Computed values

We ran r²SCAN on a 2D sheet of rhombohedral GaInSe$_{2}$ (R3m, rhombohedral) (thickness 1 layer) and found that its theoretical band-gap energy is 2.03 eV.
We ran LDA on a neutral Al vacancy in ScAlN2 (R3m) (28-atom cell, from the pure elements) (remark: doubtful: it includes the strain energy of another functional's geometry) and found that its formation energy E$_{f}$ is 9.11 eV.
When monoclinic Sn$_{2}$HfS$_{2}$Se$_{4}$ (Cm, monoclinic) is calculated with AM05 (remark: doubtful: the gap is so narrow that the bands may be inverted), the effective mass of electrons is 1.11 m₀.
We ran GGA-PBEsol on cubic NbTa (Pm$\bar{3}$m, cubic) and found that its mean density of states in a window of roughly ±0.4 eV centred on E$_{F}$ is 1.323 states/eV per atom, its shear modulus (VRH average) is 50.28 GPa, its VRH-averaged elastic modulus E is 138.9 GPa and its mixing energy relative to Nb and Ta in the Im$\bar{3}$m structure is 0.312 meV atom⁻¹.
We ran EAM (force field) on cubic Cu (111) (Fm$\bar{3}$m, cubic) (film 12.3 angstroms in thickness) and found that its γ$_{surf}$ is 1.24 J/m^2. In experiments on Cu (Fm-3m), the mean surface energy is 1.67 J/m².
When the (100) surface of SiSn (Pmm2) (6.4 Å film, hydrogen-capped) is calculated with GGA-PBE, the theoretical lowest direct bandgap is 1.330 eV.
When a 2D sheet of monoclinic YCI (C2/m, monoclinic) (thickness 1 layer) is calculated with LDA, the theoretical band-gap energy is 0.00 eV. In the lab, bulk YCI (C2/m) shows a band gap of 0 eV (a metal, no gap).
We ran non-SCC DFTB (tight binding) on beta-Si$_{3}$N$_{4}$ (0001) (film 7.3 angstroms in thickness) and found that its γ$_{surf}$ is 1.63 J/m^2. Experiment gives Si3N4 (phase not stated) a mean surface energy of 1.8 J/m² (powder, clean, not oxidised).
When a sheet of SnBiSbS4 (R3m) (1 layer) is calculated with r2SCAN+rVV10, the theoretical lowest direct bandgap is 1.027 eV.
When trigonal Al$_{3}$Ni$_{2}$Co (10$\bar{1}$0) (P$\bar{3}$m1, trigonal) (film 14.0 angstroms in thickness) is calculated with GGA-PBEsol, the mean nearest-neighbor separation is 2.417 Å, the film thickness (nucleus to nucleus) is 12.73 Å and the smallest interatomic separation is 2.311 Å.
When monoclinic Ti$_{2}$FeS$_{2}$Se$_{2}$ (001) (C2/m, monoclinic) (film 10.5 angstroms in thickness) is calculated with GGA-PBEsol (remark: doubtful), the mean nearest-neighbor separation is 2.339 Å, the film thickness (nucleus to nucleus) is 9.979 Å and the smallest interatomic separation is 2.281 Å.
We ran LDA (VWN) on alpha-SnO (P4/nmm) and found that its mean density of states in a window of roughly ±0.2 eV centred on E$_{F}$ is 0.032 states/eV per atom.
We ran GGA-PBEsol on a Co substitutional on Ni in tetragonal IrNiGe (P4/nmm, tetragonal) (Co doping level: 25%) and found that its cell length a is 3.598 Å, its unit-cell edge length c is 6.054 Å, its average of the 12 shortest interatomic distances from the doping site is 2.555 Å and its per-atom volume change ΔV/V$_{0}$ is 0.063 %.
We ran GGA-PBEsol on a neutral C-site vacancy (site 2 of 3) in rhombohedral Ti$_{8}$C$_{5}$ (R$\bar{3}$m, rhombohedral) (26-atom supercell) and found that its mean density of states in a window of roughly ±0.4 eV centred on E$_{F}$ is 0.505 states/eV per atom.
We ran GGA-PBE on a neutral N vacancy (next to 4 Hf and 2 Zr) in Hf3ZrCN3 (I4mm) (32-atom cell, from the pure elements) and found that its formation energy E$_{f}$ is 3.50 eV.
When a neutral Sc-site vacancy in hexagonal Sc$_{3}$YB$_{8}$ (P6/mmm, hexagonal) (24-atom supercell) is calculated with rev-vdW-DF2, the mean density of states in a window of roughly ±0.4 eV centred on E$_{F}$ is 0.277 states/eV per atom.
When orthorhombic Zr$_{2}$HfN$_{3}$ (001) (Immm, orthorhombic) (film 9.7 angstroms in thickness) is calculated with GGA-PBE, the workfunction is 2.81 eV.
We ran LAK on a neutral I-on-Pt antisite in Rb2PtI6 (Fm-3m) (36-atom cell, from the pure elements) (remark: doubtful: it includes the strain energy of another functional's geometry) and found that its formation energy E$_{f}$ is 2.93 eV.
We ran HSE03 on a 2D sheet of ZrSnS$_{4}$ and found that its theoretical band-gap energy is 0.92 eV.
When monoclinic YLaO$_{3}$ (001) (C2/m, monoclinic) (film 17.2 angstroms in thickness) is calculated with LDA, the mean nearest-neighbor separation is 2.250 Å, the film thickness (nucleus to nucleus) is 16.02 Å and the smallest interatomic separation is 2.196 Å.
We ran MS2 on hexagonal AlSrSi (P$\bar{6}$m2, hexagonal) and found that its mean density of states in a window of roughly ±0.4 eV centred on E$_{F}$ is 0.384 states/eV per atom.
We ran GGA-PBEsol on V3BiSb (R-3m) and found that its mean density of states in a window of roughly ±0.4 eV centred on E$_{F}$ is 0.935 states/eV per atom.
We ran GGA-PBE on tetragonal IrRu (110) (P4/mmm, tetragonal) (film 3.8 angstroms in thickness) and found that its workfunction is 5.28 eV.
We ran PBE+D3(BJ) on monoclinic SnTiSe$_{4}$ (P2/m, monoclinic) and found that its cell length a is 5.860 Å, its b is 3.638 Å, its unit-cell edge length c is 6.587 Å, its density ρ is 5.704 g/cm3, its mean nearest-neighbor separation is 2.595 Å and its lattice angle β of the conventional cell is 90.23 deg.
We ran GGA-PBE on the (001) surface of scheelite-type PbWO4 (I41/a) (9.0 Å film) and found that its ionization energy is 7.13 eV.
When orthorhombic ZnCdSSe (Pmm2, orthorhombic) (+0.75% biaxial strain in the (100) plane, {100} in the parent tetragonal cell) is calculated with optB88-vdW, the theoretical largest energy gap near the Fermi level is 0.838 eV and the theoretical E$_{gap}$ (HOMO-LUMO) is 0.838 eV. In the lab, Cd0.5Zn0.5S0.5Se0.5 (wurtzite, P63mc) shows a band gap of 2.45 eV (film, 300 K, optical transmission).
We ran GGA-PBEsol on tetragonal Sc$_{4}$YN$_{5}$ (I4/mmm, tetragonal) and found that its volume is 11.8 Å^3/atom.
When the neutral F interstitial in monoclinic PbSi$_{3}$O$_{8}$ (C2, monoclinic) (24-atom supercell) is calculated with mBJ, the total spin magnetic moment of the cell is 1 Bohr magnetons and the maximum local spin moment is 0.683 Bohr magnetons.
We ran GGA-PBEsol on a neutral Si-on-Co antisite in fluorite-type CoSi$_{2}$ (Fm$\bar{3}$m, cubic) (24-atom supercell) and found that its mean density of states in a window of roughly ±0.4 eV centred on E$_{F}$ is 0.248 states/eV per atom.
When orthorhombic MoPAs (Cmc2$_{1}$, orthorhombic) is calculated with MACE-MPA-0 (machine-learned potential), the volume is 15.6 Å^3/atom.
We ran GGA-PBE on an In substitutional on Ge in trigonal GeSi$_{3}$C$_{3}$Sn (P3m1, trigonal) (site fraction 1/4) (remark: doubtful) and found that its substitutional energy is 0.77 eV.
We ran LDA on a neutral Si-site vacancy (site 4 of 9) in rhombohedral GeSi$_{9}$ (R3m, rhombohedral) (30-atom supercell) and found that its mean radial displacement of the defect's first coordination shell (positive outward) is -0.282 Å and its maximum host-atom displacement Δr$_{max}$ is 0.466 Å.